Simulation summary

Compound & Space group & experimental value & Functional & Calculated electronic band gap [eV] \\
\hline
K3Mg2Cl7 & I4/mmm & - & HSE06 & 6.22 \\
TlGe2I5 & #140 & - & HSE06 & 1.61 \\
ZrGeTe3Se & #31 & - & r²SCAN+rVV10 & 0.89 \\
chalcopyrite ZnSiAs2 & I-42d & band gap = 1.7 eV (chalcopyrite, 300 K, direct) & HSE06 & 1.75 \\
Li11Hf10O12N9 & Immm & - & HSE06 & 1.16 \\
AgCaO2 & #67 & - & r²SCAN+rVV10 & 0.00 \\
LiMoBeB2 & #119 & - & r²SCAN & 0.00 \\
K2AgP & Cmcm & - & r²SCAN+rVV10 & 1.44 \\
BiAsO4 & I41/amd & - & vdW-DF-cx & 3.44 \\
Li2MoO3(TeO3) & R3 & - & HSE06 & 3.64 \\
CuInTiO4 & #160 & - & r²SCAN & 0.00 \\
cubic zirconium oxysulfide & - & - & DD-r²SCANH with spin-orbit coupling & 3.73 \\
RbBaBi & #194 & - & HSE06 & 0.50 \\
anti-K2NiF4-type Sr4Sb2O & - & - & HSE06 & 1.54 \\
K3Cu3P2 & #166 & - & an optimally tuned hybrid with spin-orbit coupling & 2.30 \\
SnGe2Te3 & P3m1 & - & HSE06 & 0.63 \\
SnB2O3F2 & P31m & band gap = 5.1 eV (powder, UV-vis reflectance) & HSE06 & 5.75 \\
In4GeSiS4 & #156 & - & HSE06 & 1.73 \\
SrSn2BrF5 & P4mm & - & HSE06 & 2.97 \\
Pb3SnSe3I2 & R3m & - & r²SCAN+rVV10 & 0.77 \\
double perovskite Sr2ZnTeO6 & #87 & Sr2ZnTeO6 (C2/m): band gap = 4.14 eV (powder, 298 K, diffuse reflectance) & HSE06 & 3.46 \\
ZnBe(SeCN)4 & #4 & - & r²SCAN & 3.71 \\
barium hydride & #194 & - & HSE06 & 2.67 \\
AgScS2 & P-3m1 & - & DD-r²SCANH with spin-orbit coupling & 1.87 \\
K2MgH4 & #139 & - & HSE06 & 4.51 \\
cubic perovskite CsCaCl3 & Pm-3m & - & HSE06 & 6.86 \\
TlI-type tin monosulfide & - & SnS (Pnma): band gap = 1.09 eV & HSE06 & 0.73 \\
Ca3AsCl3 & #221 & - & HSE06 & 2.76 \\
CdGeSiO5 & P21 & - & HSE06 & 4.40 \\
RbNbCl6 & #216 & - & r²SCAN+rVV10 & 2.38 \\
Tl2HfS3 & #11 & - & HSE06 & 1.52 \\
Sr5Mg6Hg4P10 & C2/m & - & DD-r²SCANH with spin-orbit coupling & 1.74 \\